{"formula": "tetragonal Ti-Nb-Mo-Zn compound TiNbMoZn", "sg": "P4mm", "xc": "N12", "calculated bandgap [eV]": 0.0}
{"formula": "tetragonal AgCuTl2S4 (silver copper thallium sulfide)", "sg": "I-42m", "case": "+3.6% biaxial strain parallel to (001)", "xc": "SG4", "average volume per atom [Å³/atom]": 23}
{"formula": "Rb2AuCuSe2", "sg": "C2/m", "case": "+2% uniaxial strain along [001], other dimensions held", "xc": "DFT (LDA)", "strain energy [meV per atom]": 2.368, "uniaxial stress (tension positive) [GPa]": 1.133}
{"formula": "cubic Ca-Cu-In compound CaCu2In", "sg": "Fm-3m", "xc": "WC", "near-Fermi-level density of states (DOS, window half-width ≈ 0.2 eV) [states/eV per atom]": 0.461, "average Fermi velocity [10⁵ m/s]": 7.326}
{"formula": "monoclinic SrInClBr2", "sg": "P21/m", "xc": "DFT-PBEsol", "Debye temperature from elastic wave velocities [K]": 133.8}
{"formula": "hexagonal Ca3N2 (calcium nitride)", "sg": "P63/mmc", "xc": "DFT-HSE06", "calculated direct band gap [eV]": 2.293, "expt.": "Ca3N2 (α, anti-bixbyite, Ia-3): band gap 1.55 eV"}
{"formula": "W3Zn2CdMg6", "sg": "Fmmm", "xc": "PET-OMAD-S (machine-learned potential)", "E_form [eV atom⁻¹]": 0.5}
{"formula": "trigonal ordered Ga0.5Al0.5As", "sg": "P3m1", "case": "+1.5% biaxial strain parallel to (0001)", "xc": "r2SCAN0", "calculated direct band gap [eV]": 2.240}
{"formula": "rhombohedral NaAs3 (sodium arsenide)", "sg": "R-3m", "xc": "DFT-PBEsol", "min. optical phonon freq. at Γ (imag. as negative) [cm⁻¹]": -84.19}
{"formula": "orthorhombic In5NP3As", "sg": "Imm2", "case": "-3% axial strain in the [100] direction", "xc": "DFT-r2SCAN", "maximum first-shell bond length around nitrogen [Å]": 2.286, "average transverse strain [%]": 0.924}
{"formula": "rhombohedral NaAlHf2O6 (sodium aluminum hafnium oxide)", "sg": "R3", "xc": "DFT-PBEsol", "mean electronic dielectric constant ε∞": 4.103, "long-wavelength index of refraction (isotropic average)": 2.026, "optical anisotropy Δn (ne − no)": -0.020}
{"formula": "tetragonal AgZnPO4 (silver zinc phosphate)", "sg": "I-4", "case": "-1.6% biaxial strain parallel to (001)", "xc": "DFT-HSE06", "average volume per atom [Å³/atom]": 14, "expt.": "unstrained AgZnPO4 (P21/c): volume 14.08 Å³/atom (296 K, diffraction)"}
{"formula": "tetragonal Al2S2Te", "sg": "I41md", "xc": "r2SCAN+D4", "conduction-band effective mass [mₑ]": 0.46}
{"formula": "Co2AgAl", "sg": "Fmmm", "xc": "DFT-r2SCAN", "cell parameter a [Å]": 5.391, "b lattice parameter [Å]": 5.383, "mass per unit volume [g/cm³]": 7.829, "mean distance to the closest neighbouring atom [Å]": 2.653, "mean Ag–neighbor distance (12 nearest neighbors) [Å]": 2.667}
{"formula": "Mg2Zn2SnGeO8", "sg": "C2/m", "xc": "DFT-PBEsol", "average volume per atom [Å³/atom]": 11}
{"formula": "orthorhombic Ru4Al3Ge (ruthenium aluminum germanide)", "sg": "Pmmm", "xc": "LDA+SOC", "remark": "doubtful: it includes the strain energy of another functional's geometry", "E_form [eV atom⁻¹]": -0.6}